Simulation summary

[rev-vdW-DF2] α-sodium hexafluoroaluminate: a = 5.415 angstrom, b = 5.635 angstrom, c lattice constant = 9.469 angstrom, lattice angle β = 124.60 deg [experimental value: a = 5.392, b = 5.601, c = 7.756 Å (monoclinic alpha phase, powder, 5 K, P21/n setting, neutron diffraction, on the paper's own axes)]
[HSE06+D3] Cu (Fm-3m): a = 3.547 angstrom [experimental value: a = 3.61 Å (fcc, 298 K)]